First-principles data

crystal  space group  system  method  remark  result  experimental value
beta-indium monoselenide  No. 194  uniaxially strained by +2% along [0001]  GW (G₀W₀@HSE06)  -  calculated E_gap 1.72 eV  unstrained InSe (P63/mmc): band gap = 1.34 eV (12 K, photoluminescence)
V9W4  R-3m  -  DFT-PBEsol  -  mean density of states in a window of roughly ±0.4 eV centred on E_F 0.868 states/eV per atom; spin polarisation in the vicinity of the Fermi level 0.48 %; maximum local spin moment 0.172 μB  -
CoRh3Bi4P4  No. 1  -  MACE-MPA-0 (machine-learned potential)  -  compression modulus 97 GPa  -
TiSiGe  No. 13  (010)-plane biaxial strain: -3%  DFT-r2SCAN  -  a 4.729 Å; lattice parameter b 8.736 Å; c-axis length 4.725 Å; density 5.809 g/cc; average nearest-neighbor distance 2.537 Å; shortest bond length from Ti to its first coordination sphere 2.543 Å  -
Zr2FePd  No. 123  parallel magnetic moments  WC  doubtful  net spin moment 0.24 μB/atom  -
La2RhIn8  P4/mmm  +1.5% shear strain between [001] and [110]  PET-OMat-S (machine-learned potential)  -  E_strained − E_unstrained 0.574 meV atom⁻¹; shear stress 0.479 GPa  -
Ca2AsH  P4/nmm  -  DFT-HSE06  -  calculated E_gap 1.48 eV  -
Ag4Mg5Ga  No. 123  -  DFT-PBEsol  doubtful: the k-mesh, or the interpolation on it, may be too coarse  a 3.223 Å; c-axis length 17.26 Å  -
lanthanum dititanate  No. 12  -  MACE-MPA-0 (machine-learned potential)  -  E_form -3.48 eV atom⁻¹  -
NiPt2Cu3  No. 47  -  DFT (LDA)  -  E_form -0.08 eV atom⁻¹  -
In3Al2Sb5  No. 160  -  DFT-r2SCAN  -  E_onset (α = 10 μm⁻¹) 1.804 eV; reflectance R at λ = 589 nm 42.20 %; RI at 589 nm 4.334; absorption index k at 589 nm 1.242; RI at 193 nm 0.802; absorption index k at 193 nm 2.175  -
Sc2S2Te  Immm  +3% biaxial strain in the (001) plane  QSGW  -  calculated E_gap 2.55 eV  -
BeHgGe2As4  No. 39  -  SOGGA11  doubtful: it includes the strain energy of another functional's geometry  E_form -0.01 eV atom⁻¹  -
Rb2GeClBr5  No. 107  (001)-plane biaxial strain: +0.8%  DFT-PBEsol  -  E_strained − E_unstrained 0.184 meV atom⁻¹; mean in-plane normal stress in the tension-positive convention 0.142 GPa  -
Cr2FePt9  No. 123  -  DFT-HSE06  -  net spin moment 1.11 μB/atom  -
Ni6Zn2N  No. 123  -  SevenNet-0 (machine-learned potential)  -  stiffness matrix element C44 62.85 GPa; Poisson's ratio (Voigt–Reuss–Hill average) 0.365; v_L (polycrystal) 5.648 km/s; transverse elastic wave velocity in the polycrystal 2.602 km/s; θ_D from elastic constants 392.3 K  -
NbVN2  Pmm2  +1.5% uniaxial strain along [010]  DFT-r2SCAN  -  calculated E_gap 0.00 eV  -
LiScRhSb  F-43m  -  BLYP  -  stiffness matrix element C44 59.14 GPa; Poisson's ratio (Voigt–Reuss–Hill average) 0.320; v_L (polycrystal) 4.876 km/s; transverse elastic wave velocity in the polycrystal 2.509 km/s; θ_D from elastic constants 321.6 K  -
RuPd3Ir2Si3  No. 38  -  PET-OMat-S (machine-learned potential)  -  compression modulus 208 GPa  -
CdSnS  No. 156  -  TASK  -  calculated E_gap 0.00 eV  -
Na2H4ScO4Cl  P4/nmm  -  DFT-PBEsol  doubtful  directional harmonic mean hole mass ⟨1/m_h*⟩⁻¹ 4.358 m₀  -
LaScAl2O6  No. 164  uniaxially strained by +1% along [11-20]  DFT-r2SCAN  -  50th-percentile optical transition energy 9.627 eV; E_strained − E_unstrained 0.411 meV atom⁻¹; tension-positive uniaxial stress 1.254 GPa  -
MnTiCl6  No. 148  [11-20]–[0001] shear strain: +1.12%  DD-RSH-CAM  -  maximum local spin moment 4.670 μB  -
Li4Sc2Al2Se3S5  P1  -  PET-MAD-S 1.6+D3(BJ) (machine-learned potential)  -  lowest Γ-point phonon frequency excluding acoustic modes (imaginary reported as negative) 59.76 cm^-1  -